Computed values

* KLiSe (#129): LDA volume per atom 22.5 Å3/atom; vs observed: volume 24.62 Å³/atom (diffraction)
* Sc6As2Te3Se (C2/m), neutral Sc vacancy (next to 2 As, 1 Se and 3 Te), 36-atom cell, from the pure elements: GGA-PBEsol formation energy E_f 1.84 eV
* HfZrBiSb(11-20) slab (#164), 10.3 Å film: PET-OMAD-S (machine-learned potential) surface energy per unit area 1.15 J/m2
* In5GeSe3S (#8): r²SCAN volume per atom 24.0 Å3/atom
* SrZnBiH(11-20) slab (#156), 13.5 Å film: r²SCAN IP 4.37 eV
* CsPO2H2(100) slab (#62), 12.7 Å film: WC electron affinity (EA) 0.84 eV
* L12 Ni3Sn (Pm-3m), Fe substituting for Ni, 1 in 24: PET-OMat-S (machine-learned potential) energy of substitution 0.59 eV
* A-type Y2O3 (P-3m1): M11-L computed maximum bandgap in the neighbourhood of the Fermi energy 4.639 eV, computed energy gap between occupied and unoccupied states 4.639 eV; vs observed: Y2O3 (Ia-3): band gap 5.6 eV (approximate)
* TlHfS2F (#11): HSE E_form -1.91 eV/atom
* ZrSnPtSe4S2 (Cm): rev-vdW-DF2 E_form -0.74 eV/atom
* ReSTe (#119), Ru replacing Re, 1 in 8: r²SCAN energy of substitution 0.61 eV
* BaAgZn2 (R3m), neutral Zn-on-Ag antisite, 32-atom cell: GGA-PBEsol electronic DOS in a window of about ±0.4 eV centered on the Fermi energy 0.590 states/eV per atom
* SmPdZn (#189): r²SCAN volume per atom 20.9 Å3/atom
* Ge5Si (P21), Al substituting for Ge (site 2 of 5), 1 in 20: HSE energy of substitution 0.63 eV
* InCrO2(11-20) slab (#166), 6.0 Å film: r²SCAN magnetic moment per atom 0.75 Bohr magnetons per atom
* Sr3B2O6 (#167): HSE a 9.025 Å, c 12.74 Å; vs observed: a = 9.043, c = 12.566 Å (diffraction)